orthorhombic LiH₂OCl (#63)
functional: PET-OMat-S (machine-learned potential)
volume: 11 Å³/atom
expt.: volume = 11.10 Å³/atom (diffraction)

PbSnCl6 (R3)
functional: PBE+D3
volume: 30 Å³/atom

monoclinic Li₃CuV₄O₁₂ (#5)
functional: PBE+U
volume: 16 Å³/atom

LuYIn4Ga2 (Pmm2), +3% biaxial strain in the (001) plane
functional: PBEsol
volume: 22 Å³/atom

RbSO2F (P21/m), +2% biaxial strain in the (001) plane
functional: PBEsol
volume: 20 Å³/atom
expt.: unstrained RbSO2F (P21/m): volume = 19.16 Å³/atom (diffraction)

CsKMoF6 (F-43m), +2.4% uniaxial strain along [111]
functional: LDA
volume: 17 Å³/atom

cubic NaBaLaTeO₆ (#216)
functional: r2SCAN+D4
volume: 14 Å³/atom

EuIn2Si2 (P4mm)
functional: PBEsol
volume: 27 Å³/atom

triclinic SnGeBi₂Te₅ (#1), P1 order with 44% unlike pairs
functional: PBEsol
volume: 32 Å³/atom

monoclinic Ga₂PAs (#8)
functional: GFN1-xTB (tight binding)
volume: 23 Å³/atom

orthorhombic AuCuSn₈ (#21), -2% uniaxial strain along [100]
functional: PBEsol
remark: doubtful: the k-mesh, or the interpolation on it, may be too coarse
volume: 24 Å³/atom

ZrO2 (P42/nmc), +1% uniaxial strain along [110]
functional: LDA
volume: 11 Å³/atom
expt.: unstrained ZrO2 (P42/nmc): volume = 11.13 Å³/atom (diffraction)

tetragonal Hf₂GeSiO₈ (#82), at 3 GPa
functional: PBEsol
volume: 10 Å³/atom

hexagonal SrSnS₃ (#186)
functional: r²SCAN
volume: 26 Å³/atom

cubic Zn₄TeSe₃ (#215)
functional: PET-OMAD-S (machine-learned potential)
volume: 24 Å³/atom

tetragonal Ir₂GeSi₂ (#139)
functional: PBEsol
volume: 16 Å³/atom

cubic cesium hexafluorostannate(IV) (Cs₂SnF₆) (#225), at 5 GPa
functional: PBEsol
volume: 17 Å³/atom

tetragonal Cd₂SSe (#115)
functional: LDA
volume: 26 Å³/atom

trigonal InScN₂ (#156), at 6 GPa
functional: PET-OMAD-S (machine-learned potential)
volume: 14 Å³/atom

trigonal WMoN₂ (#156), +2% biaxial strain in the (10-10) plane
functional: PET-MAD-S 1.6 (machine-learned potential)
volume: 12 Å³/atom

tetragonal BaSrF₄ (#123)
functional: PBE
volume: 19 Å³/atom

HfNb7N8 (Pmmm)
functional: PBEsol
volume: 11 Å³/atom

TaMo2CrN4 (P3m1), at 9 GPa
functional: PBEsol
remark: doubtful
volume: 9 Å³/atom

monoclinic In₂Al₃NP₄ (#8), -1% biaxial strain in the (010) plane
functional: PBEsol
volume: 20 Å³/atom

Al5P3As2 (I-4m2)
functional: PBEsol
volume: 21 Å³/atom

monoclinic antimony(III) bromide (SbBr₃) (#12)
functional: PBE+D3(BJ)
volume: 34 Å³/atom
expt.: SbBr3 (P212121): volume = 34.39 Å³/atom (diffraction)

hexagonal InGaS₂ (#187), -3.6% uniaxial strain along [0001]
functional: PET-OMAD-S+D3(BJ) (machine-learned potential)
volume: 22 Å³/atom

L11 NiCu
functional: PBE
volume: 11 Å³/atom

orthorhombic NbVSi₂ (#47)
functional: optB88-vdW
volume: 15 Å³/atom

hexagonal niobium(III) nitride (NbN) (#186)
functional: r²SCAN
volume: 13 Å³/atom
expt.: NbN (Fm-3m): volume = 10.47 Å³/atom (diffraction)

Hf3TiO8 (P2/m), +0.5% biaxial strain in the (100) plane
functional: SCAN
volume: 12 Å³/atom

GaAlN2 (P3m1), +2% biaxial strain in the (0001) plane
functional: PBE
volume: 12 Å³/atom